When AuHg2Sc in Fm-3m is calculated with PET-MAD-S 1.6 (machine-learned potential), the volume is 20 Å³/atom.
We ran GGA-PBEsol on N3TaVW in Amm2 (uniaxial [001] strain of +2.4%) and found that its volume is 10 Å³/atom.
When CuO in P63/mmc ((0001) biaxial strain, ε = +1%) is calculated with PBE+D3(BJ), the volume is 13 Å³/atom. Experiment gives unstrained CuO (C2/c) a volume of 10.11 Å³/atom (diffraction).
When Mo2NbCN2 in Pm (-1.2% biaxial strain in the (001) plane) is calculated with PET-MAD-S 1.6 (machine-learned potential), the volume is 11 Å³/atom.
When GeHf2O8Sn in Cmm2 is calculated with GGA-PBE, the volume is 12 Å³/atom.
We ran PET-OMat-S (machine-learned potential) on Fe3Ni2Pd in C2/m ((001) biaxial strain, ε = -1%) and found that its volume is 12 Å³/atom.
We ran LDA on AuIn in Cmmm (at a pressure of 6 GPa) and found that its volume is 19 Å³/atom.
We ran r²SCAN on alpha-Sc and found that its volume is 25 Å³/atom. Experimentally, Sc (P63/mmc) has a volume of 24.81 Å³/atom (diffraction).
We ran r²SCAN on S5Ta2 in Cmmm and found that its volume is 25 Å³/atom.
We ran GGA-PBEsol on AlH4Li in P-43m ((110) biaxial strain, ε = +0.75%) and found that its volume is 11 Å³/atom. As measured, unstrained AlH4Li (P21/c) has a volume of 11.47 Å³/atom (diffraction).
When SrZrO3 in Pnma is calculated with vdW-DF-C09, the volume is 14 Å³/atom. Experiment gives SrZrO3 (Pnma) a volume of 13.79 Å³/atom (diffraction).
When CSi3 in P3m1 (+0.5% biaxial strain in the (0001) plane) is calculated with GFN1-xTB (tight binding), the volume is 16 Å³/atom.